Calculated properties

ordered Si1.5Ge0.5C (P3m1), substitutional antimony impurity at the germanium site, 1 of 4 replaced by DFT-r2SCAN => density of states within about 0.4 eV of the Fermi level 0.184 states/eV per atom
alpha-silver gallate (R-3m), substitutional nitrogen impurity at the oxygen site, 1 of 14 replaced by r²SCAN+rVV10 (remark: doubtful: the moment doesn't fit the electron count, so bands are partly filled on this k-mesh) => net spin moment of the cell 0.780 μB, largest spin moment on one atom 0.128 μB
perovskite KNiF3 (Pm-3m) by DFT (LDA) => largest spin moment on one atom 1.725 μB [expt.: ordered moment = 2.2 μB (perovskite, for Ni)]
Mn2Sb (P4/nmm), (100) surface, 9.7 Å film by DFT-PBEsol (remark: not the ground state) => work function 4.26 eV
Sn3CSi8 (Cm) by DFT-PBE => mean electron effective mass 0.28 electron masses
monoclinic copper germanium sulphide (Cc), (010) slab, 5.6 Å thin film by PET-MAD-S 1.6 (machine-learned potential) (remark: doubtful) => surface energy 0.46 J/m²
Cs5RbCl6 (P-3m1) by DFT-PBEsol (remark: without LO-TO splitting) => highest zone-center phonon frequency 151 cm⁻¹
ordered Cd0.5Zn0.5S0.5Se0.5 (P3m1) by BLYP+D3 => calculated widest gap near the Fermi level 0.788 eV, calculated gap between filled and empty levels 0.788 eV [expt.: Cd0.5Zn0.5S0.5Se0.5 (wurtzite, P63mc): band gap = 2.45 eV (film, 300 K, optical transmission)]
CuNi3Zn4 (I4/mmm) by PET-OMat-S (machine-learned potential) => shear modulus (Hill average) 55.38 GPa, Young's modulus (Hill average) 146.8 GPa, highest zone-centre vibration of the computed cell 257.7 cm⁻¹, energy of mixing from CuZn and NiZn in the P4/mmm structure -1.471 meV/atom, Poisson's ratio (Hill average) 0.325, longitudinal speed of sound in a polycrystal 5.011 km/s
Ag2 In3 Na1 S6 (C2/m) by DFT (LDA) (remark: doubtful: it includes the strain energy of another functional's geometry) => formation energy -0.64 eV per atom
Ge3 La1 Rh1 (I4mm), (100) slab, 6.7 Å thin film by PET-OMAD-S (machine-learned potential) => surface energy 0.96 J/m²
cubic scandium(III) nitride, (110) slab, 11.2 Å thin film by DFT-r2SCAN (remark: doubtful: it includes the strain energy of another functional's geometry) => surface energy 3.02 J/m²
zirconium disulphide (ZrS2), two-dimensional (2D) nanosheet, in-plane strain εxx = εyy = -0.75% by GFN1-xTB (tight binding) => calculated widest gap near the Fermi level 1.019 eV, calculated gap between filled and empty levels 1.019 eV
ordered W0.5Mo0.5Se0.5Te1.5 (P3m1), neutral molybdenum vacancy, 24-atom host supercell, chemical potentials taken from the elemental phases by rev-vdW-DF2 => formation energy 3.62 eV
Fe2CoNi (Pmmm), (110) surface, 8.1 Å film by DFT-PBEsol => surface energy 2.50 J/m²
hafnium diboride (HfB2) (Cmmm) by revTPSS => calculated band gap 0.00 eV [expt.: HfB2 (phase not stated): band gap = 0 eV (metallic, no gap)]
ordered InAs0.75Sb0.25 (Pmm2) by PBEsol+D3(BJ) (remark: doubtful: it includes the strain energy of another functional's geometry) => formation energy -0.06 eV per atom
ordered Li2Sr0.5Ca0.5Nb2O7 (Amm2) by DFT-PBEsol => mean distance from Ca to its 12 nearest neighbours 2.730 Å
TiW2 (Cmmm), (010) surface, 13.5 Å film by DFT-PBE => mean distance to the nearest neighbour 2.696 Å, distance between the film's outermost nuclei 11.13 Å, shortest distance between two atoms 2.684 Å
ordered K0.5Na0.5H (P4/mmm), (110) slab, 12.8 Å thin film by optB88-vdW => electron affinity 1.00 eV
gallium mononitride (GaN) (Cmc21), substitutional magnesium impurity at the gallium site, biaxial ε∥ = -1.2% on (11-20), doping level 1/16 by DFT-PBEsol => substitution energy 1.23 eV
C1 Ge5 Si6 (Pmm2), neutral carbon-on-silicon antisite defect (site 4 of 4), 48-atom host supercell, chemical potentials taken from the elemental phases by DFT-PBE => formation energy 1.88 eV
half-Heusler TiPtGe, neutral platinum vacancy, 24-atom host supercell, chemical potentials taken from the elemental phases by PET-MAD-S 1.6 (machine-learned potential) => formation energy 3.50 eV
Mo1 W2 (I4/mmm), (001) slab, 14.2 Å thin film by optB88-vdW => density of states within about 0.2 eV of the Fermi level 0.838 states/eV per atom
WS2, Br substituting for S in a sheet, 1 in 24 by DFT-PBEsol (remark: doubtful: the moment doesn't fit the electron count, so bands are partly filled on this k-mesh) => net spin moment of the cell 0.555 μB, largest spin moment on one atom 0.076 μB
zirconium nitride fluoride (ZrNF) (F-43m), (110) slab, 3.6 Å thin film by AM05 => surface energy 0.61 J/m²
calcite-type GaBO3 (R-3c), Zn substituting for B, 1 in 8 by DFT-r2SCAN => net spin moment of the cell 1 μB, largest spin moment on one atom 0.190 μB
MgTiO3 (C2/m), neutral O vacancy (5-fold site), 30-atom cell, from the pure elements by DFT-r2SCAN => formation energy 6.57 eV
tungsten digermanide (WGe2) (I4/mmm), (001) slab, 12.4 Å thin film by rVV10 => work function 4.65 eV
B1 C2 N1 (P2221), (110) slab, 10.2 Å thin film by DFT-PBEsol => ionization potential 5.51 eV
3R-MoSSe (R3m), sheet, 4 layers by SCAN (remark: doubtful) => work function 5.98 eV
C2 K2 Pt1 (P-3m1), (11-20) slab, 10.4 Å thin film by r²SCAN+rVV10 => electron affinity 1.52 eV